{"compound": "GaP", "space_group": "P42/mnm", "method": "LDA", "V/N [Å^3/atom]": 21, "experiment": "GaP (F-43m): volume = 20.24 Å³/atom (diffraction)"}
{"compound": "chalcopyrite copper gallium telluride", "space_group": "I-42d", "system": "+1% uniaxial strain along [100]", "method": "HSE06", "V/N [Å^3/atom]": 28}
{"compound": "orthorhombic CsLi2Sb", "space_group": "Pmmn", "method": "SevenNet-0 (machine-learned potential)", "V/N [Å^3/atom]": 31}
{"compound": "trigonal ordered LiBa0.5Sr0.5As", "space_group": "P-3m1", "method": "PBEsol", "V/N [Å^3/atom]": 25}
{"compound": "trigonal Ba2Au", "space_group": "P-3m1", "method": "PBEsol", "V/N [Å^3/atom]": 47}
{"compound": "Cs2CaGeCl6", "space_group": "Fm-3m", "method": "r2SCAN", "V/N [Å^3/atom]": 31}
{"compound": "hexagonal CaPt3B2", "space_group": "P6/mmm", "method": "LDA", "V/N [Å^3/atom]": 13}
{"compound": "monoclinic Y5Ta2O12", "space_group": "C2/m", "method": "SevenNet-l3i5 (machine-learned potential)", "V/N [Å^3/atom]": 14}